{"compound": "cubic LaBa2SbO6", "space_group": "Fm-3m", "system": "on the lattice of Ba2YSbO6", "method": "r²SCAN+D3(BJ)", "static dielectric constant": 22.8, "expt.": "unstrained LaBa2SbO6 (R-3): static permittivity 15.8 (polycrystal, resonant modes of a filled microwave cavity)"}
{"compound": "trigonal Mg2SrP2O8", "space_group": "P-3", "method": "DFT-PBEsol", "static dielectric constant": 7.5}